When orthorhombic LiAsCr4O8 (space group Imm2, no. 44) is calculated with GGA-PBEsol (remark: doubtful: differences from other cells or methods may come from unequal k-meshes, smearings or other settings), the maximum site-projected spin moment is 2.256 μB.

We ran r²SCAN on tetragonal Hf3VO8 (space group P-4m2, no. 115) (P = 6 GPa) and found that its maximum site-projected spin moment is 1.104 μB.

When MnGa2O4 (space group Fd-3m) (+1.5% uniaxial strain along [110]) is calculated with GGA-PBEsol, the maximum site-projected spin moment is 4.338 μB, the energy difference ΔE with respect to the unstrained lattice is 1.247 meV atom⁻¹ and the uniaxial normal stress (compression negative) is 2.607 GPa. As measured, unstrained MnGa2O4 (cubic, Fd-3m) has an ordered moment of 3.6 μB (for Mn, 4.2 K).

When TiFeO3 (space group R3c) (+0.75% biaxial strain in the (0001) plane) is calculated with GGA-PBEsol, the maximum site-projected spin moment is 3.601 μB, the energy difference ΔE with respect to the unstrained lattice is 1.051 meV atom⁻¹ and the average of the two in-plane principal stresses (tension taken as positive) is 2.432 GPa. In the lab, unstrained TiFeO3 (ilmenite, R-3) shows an ordered moment of 4 μB (for Fe).

When hexagonal FeI3O9 (space group P6_3, no. 173) is calculated with GGA-PBEsol (remark: not the ground state), the maximum site-projected spin moment is 3.849 μB. When it is measured, the ordered moment is 4.08 μB (for Fe, 1.6 K, neutron powder diffraction).

We ran LDA on orthorhombic Mn3PdNi4 (space group Cmmm, no. 65) and found that its maximum site-projected spin moment is 3.375 μB.

We ran r²SCAN on monoclinic LiCrF5 (space group P2_1/c, no. 14) and found that its maximum site-projected spin moment is 1.950 μB.

We ran GGA-PBE on orthorhombic TiV2NbO8 (space group Cmm2, no. 35) (remark: doubtful) and found that its maximum site-projected spin moment is 1.430 μB.

We ran GGA-PBEsol on CaCoSi2O6 pyroxene (uniaxially strained by +2% along [010], zero transverse strain) and found that its maximum site-projected spin moment is 2.609 μB, its energy difference ΔE with respect to the unstrained lattice is 1.864 meV atom⁻¹ and its uniaxial normal stress (compression negative) is 3.166 GPa. In the lab, CaCoSi2O6 (C2/c) shows an ordered moment of 3.3 μB (for Co, give or take 0.15, by neutron diffraction, on a powder).

When triclinic Ni2B2O5 (space group P-1, no. 2) is calculated with r²SCAN, the maximum site-projected spin moment is 1.710 μB.

We ran TPSS on MgMnSSe (space group Pmm2) (on the lattice of MgZnSSe) and found that its maximum site-projected spin moment is 4.334 μB.

When rhombohedral NiHfO3 (space group R3c, no. 161) is calculated with GGA-PBE, the maximum site-projected spin moment is 1.482 μB.

When monoclinic ScAu2FeO4 (space group C2/m, no. 12) (ε_biax = -0.5% in the (001) plane) is calculated with PBE0, the maximum site-projected spin moment is 4.204 μB.

We ran PBE+U on Ag3Fe3MnO8 (space group R-3m) and found that its maximum site-projected spin moment is 4.270 μB.

We ran GGA-PBE on tetragonal Ni3BSi (space group I4/mcm, no. 140) and found that its maximum site-projected spin moment is 0.000 μB.

When LaNi2In4 (space group Pnma) is calculated with GGA-PBE, the maximum site-projected spin moment is 0.000 μB.

When tetragonal GdFe4C4 (space group P4_2/n, no. 86) is calculated with PBE+U, the maximum site-projected spin moment is 6.900 μB.

When CrSBr (space group Pmmn) (spins alternating (110) planes) is calculated with r²SCAN, the maximum site-projected spin moment is 2.821 μB. Experimentally, CrSBr (Pmmn) has an ordered moment of 3.09 μB (for Cr, at 1.8 K, by neutron diffraction, on a powder).

We ran PBE+U on orthorhombic LiBiVO4 (space group Imma, no. 74) and found that its maximum site-projected spin moment is 1.080 μB.

When monoclinic VSn3O8 (space group P2, no. 3) is calculated with PBE+U, the maximum site-projected spin moment is 1.002 μB.

We ran WC on rhombohedral CoO (space group R3m, no. 160) and found that its maximum site-projected spin moment is 1.996 μB. When CoO (rock salt, Fm-3m) is measured, the ordered moment is 3.7 μB (for Co).

We ran GGA-PBEsol on EuSrAsI (space group R3m) (+4.5% shear strain between [1-100] and [0001]) and found that its maximum site-projected spin moment is 6.600 μB, its energy difference ΔE with respect to the unstrained lattice is 5.286 meV atom⁻¹ and its τ is 1.184 GPa.

When tetragonal MnFePd (space group I4mm, no. 107) (shear strain of +3.6% between the [001] and [100] directions) is calculated with GGA-PBE (remark: doubtful: differences from other cells or methods may come from unequal k-meshes, smearings or other settings), the maximum site-projected spin moment is 2.547 μB.

We ran HSE on cubic LiSrTiH6 (space group F-43m, no. 216) (uniaxial [111] strain of -3%) (remark: doubtful: the cells may be in different spin or electronic states, so their differences needn't come from the stated change) and found that its maximum site-projected spin moment is 0.849 μB.

We ran rSCAN on tetragonal BaMnSb2 (space group I4/mmm, no. 139) and found that its maximum site-projected spin moment is 4.008 μB. Measurements on BaMnSb2 (I4/mmm) find an ordered moment of 3.95 μB (for Mn, at 4 K, by neutron diffraction, on a single crystal).

We ran HSEsol on orthorhombic Cr2OSCl2 (space group Pmm2, no. 25) (keeping the Cr2OSBr2 lattice) and found that its maximum site-projected spin moment is 3.116 μB.

When tetragonal BaLu2MnF10 (space group I4/mmm, no. 139) is calculated with r²SCAN, the maximum site-projected spin moment is 4.640 μB.

We ran r²SCAN on orthorhombic PVO4 (space group Cmmm, no. 65) (ε_biax = +2.4% in the (001) plane) and found that its maximum site-projected spin moment is 1.292 μB. When unstrained PVO4 (Cmcm) is measured, the ordered moment is 0.8 μB (for V, 2 K, neutron powder diffraction).

When PbCrBO4 (space group Pnma) is calculated with PBE+U, the maximum site-projected spin moment is 2.940 μB.

We ran GGA-PBEsol on cubic CuAlCr4S8 (space group F-43m, no. 216) (ε_biax = -1% in the (111) plane) and found that its maximum site-projected spin moment is 2.833 μB, its energy difference ΔE with respect to the unstrained lattice is 2.065 meV atom⁻¹ and its average of the two in-plane principal stresses (tension taken as positive) is -1.813 GPa. In experiments on unstrained CuAlCr4S8 (F-43m), the ordered moment is 2.2 μB (for Cr, 2 K, powder neutron diffraction).

When monoclinic MnCl2 (space group C2/m, no. 12) is calculated with revPBE, the maximum site-projected spin moment is 4.501 μB.

When tetragonal Sr2TiRuO6 (space group P4/mmm, no. 123) (ε_biax = +3.6% in the (100) plane) is calculated with HSEsol, the maximum site-projected spin moment is 0.847 μB.